DFT results

W3MoSe4Te4 (Pmm2), +2% uniaxial strain along [001] by DFT-LDA → computed Eg^dir 0.784 eV
Hf3ZrSe8 (C2/m), +1% biaxial strain in the (100) plane by HSE06 hybrid DFT → computed Eg^dir 1.306 eV
orthorhombic SiS2 (Ibam) by r2SCAN meta-GGA → computed Eg^dir 3.356 eV
LiNbO3-type MgSnO3, at 5 GPa by PW91 → computed Eg^dir 2.903 eV
In2MoO6 (P-31m) by HSE06@PBE → computed Eg^dir 3.855 eV
SnHf3O8 (C2/m) by DFT (PBE) → computed Eg^dir 2.610 eV
Al4PAs3 (Cm), -2.25% biaxial strain in the (001) plane by PBEsol+D3(BJ) → computed Eg^dir 1.645 eV
YSbO4 (I41/amd) by HSE06@PBE → computed Eg^dir 4.344 eV
Sr2HfGeO6 (Fm-3m), at 5 GPa by DFT (PBE) → computed Eg^dir 4.567 eV
w-BN (P63mc) by LDA (VWN) → computed Eg^dir 8.181 eV [experiment: BN (hexagonal layered, P63/mmc): smallest direct gap = 6.36 eV (film, 300 K, photocurrent excitation spectroscopy)]
NaPb2O6I (Fm-3m) by optB88-vdW → computed Eg^dir 2.403 eV
wurtzite AlN (P63mc) by DFT (PBEsol) → computed Eg^dir 4.107 eV [experiment: band gap = 6.2 eV (wurtzite, 300 K, direct)]
K2CdHgCl6 (P4/mmm), at 1.5 GPa by r2SCAN+rVV10 → computed Eg^dir 2.395 eV
orthorhombic tridymite (SiO2) (C2221) by HSE06@PBE → computed Eg^dir 7.360 eV [experiment: SiO2 (P42/mnm): optical gap = 8.75 eV (single crystal, 290 K, optical absorption threshold)]
BiTeCl (P63mc), -0.8% biaxial strain in the (0001) plane by GW (G0W0@LDA) → computed Eg^dir 1.867 eV [experiment: unstrained BiTeCl (polar hexagonal layered, P63mc): band gap = 0.7 eV (optical spectroscopy)]
InAlSb2 (P3m1) by DFT-LDA → computed Eg^dir 0.178 eV
Ta3VO10 (Pm) by r2SCAN meta-GGA → computed Eg^dir 1.884 eV
ScPb2TaO6 (Amm2) by HSEsol → computed Eg^dir 3.876 eV
MgZnSe2 (P3m1) by HSE06@PBE → computed Eg^dir 2.740 eV
3R-WS2, -3.6% biaxial strain in the (0001) plane, other dimensions held by HSE06@PBE → computed Eg^dir 2.788 eV [experiment: unstrained WS2 (3R, R3m): smallest direct gap = 2.06 eV (77 K, A exciton transition energy, exciton binding not added)]
LuAlHfO5 (Amm2), at 2 GPa by HSE06@PBE → computed Eg^dir 5.679 eV
Cs3TaO8 (I-42m) by HSE06@PBE → computed Eg^dir 5.565 eV
Sn4S7Se (Cm) by PBEsol+D3(BJ) → computed Eg^dir 1.073 eV
Zn2InGaO5 (P63/mmc) by HSE06@PBE → computed Eg^dir 3.095 eV [experiment: band gap = 3.16 eV (powder, diffuse reflectance)]
sinoite (Si2N2O), -1% uniaxial strain along [001] by HSE06@PBE → computed Eg^dir 6.459 eV
Hf3GeO8 (Cm) by DFT (PBEsol) → computed Eg^dir 3.950 eV
In4AlP5 (R3m), +2% uniaxial strain along [0001], other dimensions held by vdW-DF-cx → computed Eg^dir 0.875 eV [experiment: Al0.2In0.8P (P63mc): band gap = 1.8 eV (nanostructure, 300 K, broad cathodoluminescence peak assigned to the shell)]
Ge3SiO8 (C2), -1.6% biaxial strain in the (010) plane by HSE06@PBE → computed Eg^dir 5.498 eV
tetragonal PbTiO3 (P4mm), +0.8% biaxial strain in the (110) plane by GW (G0W0@PBE) → computed Eg^dir 4.002 eV
GeSc2Sb2Te7 (P3m1) by DFT-LDA → computed Eg^dir 0.518 eV
MnO2 (Pnnm) by LAK → computed Eg^dir 0.564 eV [experiment: MnO2 (P42/mnm): band gap = 0.26 eV (powder)]
SrCaF4 (R-3m), +1.5% biaxial strain in the (0001) plane by DFT (PBE) → computed Eg^dir 6.864 eV